Simulation summary

Formula & Space group & System & Functional & Remark & Result & experimental value \\
\hline
indium gallium oxide (amorphous, 3 In per 1 Ga) & - & O atom (bonded to 4 In; 3.38 Å from the defect) at an O vacancy with one H 2.3 Å away (charge -1; as H on metal; the missing O was bonded to 3 In; the metals nearest to the vacant site are In at 1.3 Å, In at 2.0 Å, In at 2.5 Å, In at 3.7 Å and In at 3.8 Å) & r²SCAN & such values missed their lab check; a learned potential made the glass; the structure isn't a minimum in HSE06; it may ionize in a larger cell; metals trap two of the electrons, and in HSE06 such forms are almost never as stable as charge +1 & C_Q (e²qQ/h) of ¹⁷O 1.22 MHz; quadrupole asymmetry parameter η 0.87 & - \\
intermediate of the gas-phase ligand exchange Ru(CH2CHCH2)2(cod) + AlCl3 → Ru(CH2CHCH2)(cod)Cl + Al(CH2CHCH2)Cl2 & - & singlet, with both the old and the new bonds; cod: 1,5-cyclooctadiene & ωB97X-D3(BJ) & - & distance between the Ru and C atoms whose bond is broken in the reaction 2.40 Å; Ru-C Mayer bond order (bond broken by the reaction) 0.83; distance between the Al and Cl atoms whose bond is broken in the reaction 2.25 Å; Al-Cl Mayer bond order (bond broken by the reaction) 0.69; Ru-Cl bond distance (bond that forms during the reaction) 2.47 Å; Mayer bond order of the new Ru–Cl bond made by the reaction 0.55 & - \\
ferroelectric orthorhombic (Pca2_1) Hf0.5Zr0.5O2(111) sandwiched between short-circuited Ir(111) electrodes & - & 6 cation planes thick, ordered alloy, fcc Ir strained to fit the film, abrupt single-domain model, polarization counted from cubic fluorite, with 1/2 F added for each outermost cation at its top interface, polarized toward the top interface, at the interface that the polarization points toward & r2SCAN+rVV10 & not checked against measurements; the film reconstructed here & d(outermost film cations–first electrode plane) 2.99 Å; electrode rumpling (first atomic layer) 0.13 Å; net charge of the nearer electrode half by Bader partitioning, normalised to interface area 0.89 e/nm²; Bader atomic charge averaged over the film's outermost F atoms -0.78 e; Bader atomic charge averaged over the film's outermost O atoms -1.21 e; max. height of film F above the film's terminating cation layer 0.85 Å & - \\
the reaction Ti(N(CH3)2)2Cl2* + SiI3* → Ti(N(CH3)2)2Cl* + SiClI3* on Si/Ti-terminated C54-TiSi2(131) (axes a < b < c) & - & - & harmonic transition-state theory on r2SCAN+rVV10//rev-vdW-DF2 & the same calculation in rev-vdW-DF2 missed its lab check on barriers; close to its periodic image, so may depend on the cell's size; the barrier may be far too high, as the top wasn't joined to the reactant; no saddle, as the path falls straight to the products; a reactant or product has no intact minimum & log10 of the forward reaction rate per site in s⁻¹ at unit coverages and 200 °C -3.7; log10 of the forward reaction rate per site in s⁻¹ at unit coverages and 300 °C -0.7; log10 of the forward reaction rate per site in s⁻¹ at unit coverages and 400 °C 1.4 & - \\
C & Fd-3m & complex of N at a substitutional site and O at a substitutional site, charge 0, spin 1/2, about Cs symmetry, nucleus: C with 3 C at 1.47 to 1.49 Å, with the most spin & HSE06 & - & principal ¹³C hyperfine coupling constant of smallest magnitude 99.0 MHz; middle principal component of the carbon-13 HFC tensor (ordered by magnitude) 99.1 MHz; ¹³C hyperfine principal value A_zz (largest in magnitude) 331 MHz; core polarisation term of the ¹³C isotropic HFCC -92.7 MHz & - \\
hexagonal La2O3 & - & complex of Al substituting for La and a missing O atom, charge -1, spin 1/2, on the O site with 4 La at a mean 2.39 Å, about Cs symmetry, nucleus: Al with 3 O at 1.84 to 1.86 Å, part of the defect, 3.93 Å from the atom with the most spin & DD-PBE0 on HSE06 geometries & - & ²⁷Al quadrupolar coupling constant 8.32 MHz; site spin magnetisation (Voronoi-cell integration) 0.003 electrons & - \\
amorphous multicomponent oxide with In, Ga and Zn cations in a mole ratio of 3:2:1 & - & H atom (neighbours In at 1.86 Å (which has 3 O), In at 1.88 Å (5 O); nearest O at 2.56 and 2.66 Å) at an O vacancy with one H 2.3 Å away (charge -1; as H on metal; the missing O was bonded to 2 In and 2 Ga; the metals nearest to the vacant site are In at 1.8 Å, Ga at 2.2 Å, In at 2.4 Å, Ga at 2.4 Å and In at 2.8 Å) & r²SCAN & such values missed their lab check, which had only other elements; a learned potential made the glass; metals trap two of the electrons, and in HSE06 such forms are almost never as stable as charge +1 & C_Q (e²qQ/h) of ²H 0.052 MHz; quadrupole asymmetry parameter η 0.55 & - \\
Ni3Si & Pm-3m & Mo substituting for Ni, rich limits set by the pure elements or spontaneous vacancies, ignoring other compounds & optB86b-vdW on r2SCAN geometries & not checked against measurements & heat of solution of bulk molybdenum at the Ni-rich limit 1.60 eV; heat of solution of bulk molybdenum at the Si-rich limit 1.00 eV & - \\
initially bare HfN(100), after adsorbing 29.4 F per nm² & - & reaction 1/2 F2(g) → F(surface), 0.81 nm² cell & r2SCAN+rVV10 & not checked against measurements; a rebuilt layer, which a real surface needn't reach; the slab may be too thin & average reaction energy from zero to this coverage -4.55 eV; average reaction energy from 19.6 per nm² to this coverage -3.94 eV & - \\
indium zinc oxide (amorphous, 1 In per 5 Zn) & - & O atom (neighbours Zn at 1.96 Å (which has 4 O), In at 2.09 Å (5 O), Zn at 2.12 Å (5 O), In at 2.19 Å (4 O); 3.59 Å from the defect) at an O vacancy holding one H (charge 0; as H on metal; the missing O was bonded to 3 In; nearest metals In at 2.1 Å, In at 2.2 Å, In at 2.8 Å, In at 3.5 Å and Zn at 3.6 Å) & HSE06 on r2SCAN geometries & a learned potential made the glass; it may ionize in a larger cell; this form is never the stable one in HSE06 & N_s↑ − N_s↓ in the atom's PAW sphere 0.006 electrons; p component of the local spin magnetization in the PAW sphere 0.051 electrons & - \\
ZrN & Fm-3m & under a constant hydrostatic pressure of 8 GPa & PBEsol & - & unit-cell parameter a 4.511 Å & ZrN (Fm-3m) at ambient pressure: a = 4.578 Å \\
MoOCl4 adsorbed on Si-terminated tetragonal MoSi2(112) precovered with 5.6 I per nm² & - & 1.24 nm² cell & optB88-vdW//rev-vdW-DF2 & the same calculation in rev-vdW-DF2 missed its lab check on clean surfaces; the surface itself rearranges; the layer rearranges into a higher form than its reference, and a lower one may exist; it may split as it lands; the search may have missed a lower arrangement of the layer; it binds differently on the clean surface & weakening of adsorption relative to the clean surface (positive if weaker) 1.45 eV & - \\
diamond cubic Si & - & complex of N at a substitutional site and Sn at a substitutional site, net spin 1 μB at charge 0 and 0 μB at charge -1 & HISS & such barriers missed their lab check, and real ones can be far lower & classical barrier for electron capture at charge state 0 (configuration-coordinate diagram) 0.00 eV; Marcus-theory energy barrier to electron capture, initial charge 0 0.00 eV; Marcus barrier height for hole trapping at the defect with charge -1 1.00 eV & - \\
h-BN (monolayer, free-standing), defect: Ru_B & - & - & HSE06 & such sites, shapes and spins missed their lab check & total spin magnetization for charge state +1 2 μ_B; d_NN(Ru–N), q = +1 1.85 Å; Bader charge of Ru for the defect in charge state +1 1.31 e; total spin magnetization for charge state 0 1 μ_B; d_NN(Ru–N), q = 0 1.89 Å; Bader charge of Ru for the defect in charge state 0 1.10 e & - \\
amorphous multicomponent oxide with In, Ga and Zn cations in a mole ratio of 1:3:6 & - & O atom (bonded to 1 Ga and 2 Zn at 1.85 to 2.03 Å), defect-free, quenched sample 8 & HSE06 on r2SCAN geometries & such values missed their lab check; a learned potential made the glass & C_Q (e²qQ/h) of ¹⁷O 5.77 MHz & - \\
La-doped, O-deficient tetragonal Hf0.5Zr0.5O2 (P42/nmc) with La on 12.5% of cation sites and compensating vacancies on 3.12% of O sites & - & clamped to the polar phase's (111) plane at -2% biaxial strain, in its own lowest orientation, one quasi-random Hf14Zr14La4O62 cell & HSE06 on r2SCAN+rVV10 geometries & the same calculation in r2SCAN+rVV10 missed its lab check; the tetragonal cell is distorted, and is tetragonal only on average & energy relative to the antipolar Pbca film -38.8 meV per formula unit & - \\
gas-phase reaction Hf(CH3)2Cp2 + Si(CH3)(OSiH3)3 → Hf(CH3)3Cp + Si(OSiH3)3(cyclo[CHCHCHCHCH]) & - & second reactant: a molecular model of a methyl; surface modeled: a low-k organosilicate & PBE0-D3(BJ)//ωB97X-D3(BJ) & not checked against measurements & enthalpy change of the reaction at 298 K 177.1 kJ mol⁻¹ & - \\
amorphous In-Ga-Zn oxide (In:Ga:Zn = 2:1:1) & - & O atom (bonded to 1 In and 2 Ga; 3.27 Å from the defect) at interstitial H (charge -1; as a hydroxyl; nearest metals Ga at 2.4 Å, In at 2.5 Å, Ga at 2.7 Å, Zn at 2.7 Å and In at 2.7 Å) & r²SCAN & not checked against measurements; a learned potential made the glass; metals trap two of the electrons, and in HSE06 such forms are almost never as stable as charge +1; includes a lasting rearrangement of the glass; without the cell's charged background, about 0.2 eV higher per unit of positive charge; with the core hole its sign may differ & initial-state O 1s core-level binding energy shift relative to the O average in the defect-free film -0.35 eV; O 1s binding energy shift in the initial-state approximation, relative to the same atom without the defect -0.17 eV & - \\
HfSiO4 & I4_1/amd & missing Si atom, charge +2, spin 2, about Cs symmetry, nucleus: Hf with 8 O at 2.06 to 2.30 Å, 4.68 Å from the atom with the most spin & DD-PBE0 on HSE06 geometries & a lower, rearranged state exists; the state is in doubt & site spin magnetisation (Voronoi-cell integration) -0.019 electrons & - \\
α-cristobalite SiO2(101) slab with 4.9 single Si–OH groups per square nanometer of surface & - & reaction O-SiH3* + glycol → O-SiH2(OCH2CH2OH)* + H2 (co-reactant's ligand exchange; following O-H* + SiH3(NiPr2) → O-SiH3* + HNiPr2; the grafted Si is bonded to one O of the surface), 1.63 nm² cell & transition-state theory on rev-vdW-DF2//r2SCAN+rVV10 & r2SCAN+rVV10 missed its lab check on barriers; a higher saddle may lie on the way & log10 of the pseudo-first-order rate constant (s⁻¹) for reaction of a free site with the gas at 1 Torr and 100 °C -6.3; log10 of the pseudo-first-order rate constant (s⁻¹) for reaction of a free site with the gas at 1 Torr and 200 °C -5.3; log10 of the pseudo-first-order rate constant (s⁻¹) for reaction of a free site with the gas at 1 Torr and 300 °C -4.6; log10 of the pseudo-first-order rate constant (s⁻¹) for reaction of a free site with the gas at 1 Torr and 400 °C -4.2; log10 surface reaction rate constant (s⁻¹, from the adsorbed state, 100 °C) -4.9; log10 surface reaction rate constant (s⁻¹, from the adsorbed state, 200 °C) -1.3 & - \\
Fe substituting for In near the a-HfO2/a-In2O3 interface & - & 3.0 Å into the amorphous In2O3 from interface 1 & TASK & one site in one model; the glass itself may hold the carrier; includes a wider rearrangement of the stack; involves a charge at which the stack's own anions bond to each other & (+3/+2) charge transition level above the VBM of amorphous In2O3 0.81 eV; (+3/+1) charge transition level above the VBM of amorphous In2O3 0.92 eV; (+2/0) charge transition level above the VBM of amorphous In2O3 0.96 eV & - \\
O/Al(100) at a coverage of 3.1 atoms/nm² & - & recoil ejection of O from the surface, kick along the outward normal to the O atom, which has 3 O-Al bonds to the surface and is outermost, 1.27 nm² cell at 0 K & r²SCAN & this method missed its lab check on differences between elements' cohesive energies & energy required to fully detach neutral O without re-optimisation of any atomic positions 7.97 eV & - \\
OH/NH-terminated β-Si3N4(0001) (6.0 OH nm⁻², 6.0 NH nm⁻²) & - & band of the Si-O stretch of OH bonded to Si (2 modes per cell) at the reacting site before the step O-H* + SiMe3(NMe2) → O-SiMe3* + HNMe2, 1.5 nm² cell & PBEsol & not checked against measurements & infrared band strength per cell for out-of-plane polarisation 68 km/mol & - \\
the gas-phase ligand exchange Ir(hfac)(CO)2 + Si2H6 → IrH(CO)2 + CF3C(O)CHC(CF3)OSiH2SiH3 & - & hfac: hexafluoroacetylacetonate & PW6B95-D3(BJ)//ωB97X-D3(BJ) & not checked against measurements & enthalpy change of the reaction at 298 K 141.7 kJ mol⁻¹ & - \\